{"formula": "2H-AgGaO2", "sg": "P63/mmc", "xc": "DFT (PBEsol)", "bulk modulus K [GPa]": 156, "experiment": "AgGaO2 (3-layer polytype, R-3m): bulk modulus 169 GPa (powder, synchrotron XRD to 9.7 GPa)"}
{"formula": "TiSiC2", "sg": "R3m", "xc": "MACE-MPA-0 (machine-learned potential)", "bulk modulus K [GPa]": 158}
{"formula": "InY2N3", "sg": "P-3m1", "xc": "DFT (PBEsol)", "bulk modulus K [GPa]": 172}
{"formula": "CoAgAl3", "sg": "P3m1", "xc": "PET-OMat-S (machine-learned potential)", "bulk modulus K [GPa]": 111}
{"formula": "Al2GaP2Sb", "sg": "I-4m2", "xc": "DFT (PBEsol)", "bulk modulus K [GPa]": 72}
{"formula": "NbHfC2", "sg": "P4/mmm", "xc": "DFT (r2SCAN)", "bulk modulus K [GPa]": 278}
{"formula": "Pb2SSe", "sg": "P3m1", "xc": "MACE-MPA-0 (machine-learned potential)", "bulk modulus K [GPa]": 30}
{"formula": "YScAlN3", "sg": "P3m1", "xc": "PET-OMAD-S (machine-learned potential)", "bulk modulus K [GPa]": 196}
{"formula": "Rh2Sr", "sg": "Fd-3m", "xc": "DFT (PBEsol)", "bulk modulus K [GPa]": 125}
{"formula": "LiCu2Si", "sg": "Fm-3m", "xc": "DFT (PBEsol)", "bulk modulus K [GPa]": 118}
{"formula": "AlAg", "sg": "I41/amd", "xc": "PET-OMAD-S (machine-learned potential)", "bulk modulus K [GPa]": 99}
{"formula": "ε-titanium dihydride", "sg": "I4/mmm", "case": "under 9 GPa", "xc": "DFT (PBEsol)", "bulk modulus K [GPa]": 185, "experiment": "TiH2 (I4/mmm): bulk modulus 142 GPa (powder, synchrotron X-ray diffraction to 90 GPa)"}